Calculated properties

double perovskite Ba2CaMoO6; HSE06; calculated band gap 3.46 eV
B3 Cl1 O9 Sr5 [#20]; r2SCAN; calculated band gap 4.59 eV
F8 Sn1 Ti1 [#65]; r²SCAN+rVV10; calculated band gap 4.18 eV
Be1 Ca2 N4 Y2 [#139]; HSE06; calculated band gap 1.26 eV
Hf1 N2 Pb1 [#129]; DD-r²SCANH with spin-orbit coupling; calculated band gap 1.17 eV
D019 Ni3In; r2SCAN; calculated band gap 0.00 eV [measured: band gap 0 eV (a metal, no gap)]
BaLaTa2N5 [P4/mmm]; HSE06; calculated band gap 0.00 eV
CsAuSe [I4/mmm]; HSE06; calculated band gap 2.10 eV
Cu1 Li2 Se4 Ta1 [#111]; HSE06; calculated band gap 2.77 eV
Lu1 P1 Se1 Zn1 [#186]; HSE06; calculated band gap 1.52 eV
KTaS5 [C2221]; HSE06; calculated band gap 1.11 eV
Ag1 Bi1 P2 Se6 [#148]; HSE06; calculated band gap 2.05 eV [measured: band gap 1.44 eV (single crystal, optical transmission)]
O6 Si1 Zr2 [#15]; HSE06; calculated band gap 5.67 eV
Cs2 Ga1 Li3 O4 [#72]; HSE06; calculated band gap 5.51 eV
Na4 Se4 Sn1 [#114]; HSE06; calculated band gap 2.48 eV [measured: Na4 Se4 Sn1 (tetragonal): band gap 2.17 eV (single crystal)]
Hf1 O6 Pb1 W1 [#7]; HSE06; calculated band gap 3.81 eV
Ag1 Ba2 Cl1 O2 [#187]; DD-r²SCANH with spin-orbit coupling; calculated band gap 5.00 eV
Br6 Os1 Pb2 [#225]; HSE06; calculated band gap 0.24 eV
Cu1 Ni2 O3 [#139]; r2SCAN; calculated band gap 0.00 eV
Ag1 C4 Li3 [#155]; HSE06; calculated band gap 3.82 eV
NaHfON [R-3m]; r2SCAN; calculated band gap 3.93 eV
cesium hexafluorohafnate [#189]; HSEsol; calculated band gap 8.62 eV
As2 Ba1 Na2 Zn1 [#26]; HSE06; calculated band gap 0.41 eV
Al1 B2 Cr1 O6 [#148]; HSE06; calculated band gap 5.02 eV
half-Heusler TaRhSn, start: r²SCAN; GW (G₀W₀@r²SCAN); calculated band gap 1.41 eV
lanthanum oxynitrate [#59]; HSE06; calculated band gap 4.18 eV
Cs1 Cu1 La2 Se6 [#15]; HSE06; calculated band gap 1.47 eV
Ge1 H2 Mg1 O4 [#14]; r²SCAN+rVV10; calculated band gap 4.07 eV
Cd1 Na1 Rb1 Se2 [#66]; r²SCAN+rVV10; calculated band gap 1.92 eV
Cu2 Mg1 O4 Tc1 [#15]; r2SCAN; calculated band gap 1.31 eV
I6 Li2 Zr1 [#162]; HSE06; calculated band gap 2.21 eV
LiFePdF6 [P42nm]; r2SCAN; calculated band gap 1.79 eV